As measured, MgPdF6 (R-3) has a volume of 12.06 Å³/atom (diffraction). When MgPdF6 (Fm-3m) is calculated with DFT-HSE06, the atomic volume is 14.5 Å³ per atom. We ran r²SCAN+rVV10 on Sr4Pd4Sb3As (Imm2) and found that its calculated band gap Eg is 0.00 eV. When tetragonal intermetallic IrRh (I41/amd, tetragonal) is calculated with PBEsol+DMFT, the calculated band gap Eg is 0.00 eV. When monoclinic intermetallic Nb5VMo2 (C2, monoclinic) (uniaxially strained by -4.5% along [100]) is calculated with DFT-HSE06, the D(E) averaged from about 0.2 eV below to about 0.2 eV above EF is 0.686 states/eV per atom, the strain energy per atom is 21.26 meV atom⁻¹ and the uniaxial tensile stress (negative in compression) is -10.46 GPa.